Simulation summary

Be2F3I (Cm) (+1.5% uniaxial deformation along [010]) was studied in PET-OMAD-S+D3(BJ) (machine-learned potential), where its E(ε) − E(0) equals 1.279 meV atom⁻¹ and its stress along the uniaxial loading direction (positive for tension) equals 1.506 GPa. NbVPt14 (P-1) was studied in HSE12s, where its calculated electronic band gap equals 0.00 eV. Within DFT-PBEsol, FePt2Mn6 (C2/m) (remark: not the ground state; doubtful) is found to have an atomic volume of 11.9 Å3/atom. Within DFT-PBEsol, Ta5CN4 (R-3m) (under 6 GPa pressure) is found to have an average DOS within approximately ±0.2 eV of the Fermi level of 0.368 states/eV per atom. In7GaTe3Se5 (P3m1) was studied in HSE06+D3, where its atomic volume equals 31.8 Å3/atom. Within DFT-PBEsol, Ag3BiSe4 (I-42m) is found to have an average DOS within approximately ±0.2 eV of the Fermi level of 0.570 states/eV per atom. Experiment gives Xe (solid, Fm-3m) at ambient pressure a band gap of 9.33 eV. Xe (Fm-3m) (under 4 GPa pressure) was studied in HISS, where its calculated electronic band gap equals 7.91 eV. In the lab, BaSe (phase not stated) shows a smallest direct gap of 3.66 eV (2 K, at X). Within DD-RSH-CAM, BaSe (Pm-3m) is found to have a calculated lowest direct bandgap of 2.506 eV. Within TASK, V5Se2S2 (C2/m) (+1.2% (001) biaxial strain) is found to have a calculated electronic band gap of 0.00 eV. Within HSE12s, VTe (Cmcm) (-1% (001) biaxial strain) is found to have a calculated electronic band gap of 0.72 eV. BeAg2SiS4 (P1) was studied in DFT-r2SCAN, where its energy relative to the ordered I-4 structure equals 37.58 meV atom⁻¹. Ag2Cu3 (R-3m) was studied in DFT-r2SCAN, where its K0 equals 128 GPa. Within DFT-HSE06, Rb2CuAgHfTe4 (C222) (under 2 GPa pressure) is found to have a unit-cell parameter a of 6.360 Å, a lattice parameter b of 14.49 Å, a c-axis lattice parameter of 6.167 Å, a ρ of 6.027 g/cc, an average distance from each atom to its closest neighbor of 2.891 Å and a shortest Te–neighbor distance in the first coordination shell of 2.632 Å. AlB5N3As3 (Amm2) was studied in DFT (LDA), where its average DOS within approximately ±0.4 eV of the Fermi level equals 0.217 states/eV per atom. As measured, BiFeO3 (perovskite) has a saturation moment per atom of 0.01 μB (in a saturating field, 5 K, weak ferromagnetism of canted antiferromagnet, epitaxial film, SQUID magnetometry). R-phase BiFeO3 ([0001]–[11-20] shear strain: +1.8%) was studied in LC-ωPBE, where its net magnetization equals 0.00 Bohr magnetons per atom. Within DFT-HSE06, Sc4TeSe5 (C2) is found to have a calculated electronic band gap of 1.75 eV. Within DFT-PBEsol, CrRu3 (Pmmn) is found to have an atomic volume of 12.9 Å3/atom. BaFeSO6 (P312) was studied in DFT-HSE06, where its directionally averaged hole effective mass (harmonic mean) equals 1.889 mₑ and its maximum spin magnetic moment on a single atom equals 1.965 μB. ZrTiGe2O8 (I-4) (-1.2% (001) biaxial strain) was studied in DFT-r2SCAN (remark: doubtful), where its CBM effective mass equals 7.41 mₑ. Mg2CuAlTe4 (I-42m) was studied in DFT-PBEsol (remark: without LO-TO splitting), where its maximum zone-center phonon frequency (no LO-TO splitting) equals 300 1/cm. In experiments on HgI2 (P42/nmc), the volume is 39.46 Å³/atom (diffraction). Within MACE-MPA-0+D3(BJ) (machine-learned potential), HgI2 (R-3m) is found to have an atomic volume of 35.4 Å3/atom. Within DFT-PBEsol, VTe2 (Pnnm) (remark: not the ground state) is found to have an average DOS within approximately ±0.2 eV of the Fermi level of 0.665 states/eV per atom and a maximum spin magnetic moment on a single atom of 0.812 μB. Ir3Pt2Al5 (P4/mmm) (+1% (001) biaxial strain) was studied in DFT-PBEsol, where its calculated electronic band gap equals 0.00 eV. Within rVV10, CrSeBr (C2/m) (on the lattice of CrTeBr) is found to have a directionally averaged hole effective mass (harmonic mean) of 2.073 mₑ and a maximum spin magnetic moment on a single atom of 3.048 μB. LaScRh2Te2 (P-4m2) was studied in DFT-PBEsol, where its directionally averaged hole effective mass (harmonic mean) equals 0.198 mₑ. Within HSEsol, Sc2Ir3PdSi4 (P-4m2) is found to have an average DOS within approximately ±0.2 eV of the Fermi level of 0.285 states/eV per atom. Ti2WAl2 (C2/m) (-1.2% (001) biaxial strain) was studied in DFT-HSE06, where its atomic volume equals 15.7 Å3/atom. Within DFT-PBEsol, Ta5Ni (C2/m) is found to have an average DOS within approximately ±0.2 eV of the Fermi level of 0.893 states/eV per atom and a total energy with respect to the P4/mmm structure of 3.43 meV atom⁻¹. Ti2V4MoWGe4 (Cm) was studied in DFT-r2SCAN, where its average distance from the Ge site to its 12 nearest neighbors equals 2.787 Å. Within rev-vdW-DF2, NbSn2S6 (P-31m) is found to have an atomic volume of 22.4 Å3/atom. Within PET-MAD-S 1.6 (machine-learned potential), Ca4HgTe4S (Immm) is found to have a formation energy per atom of -1.59 eV per atom. S (R-3m) was studied in PBEsol+SOC, where its average DOS within approximately ±0.2 eV of the Fermi level equals 1.042 states/eV per atom.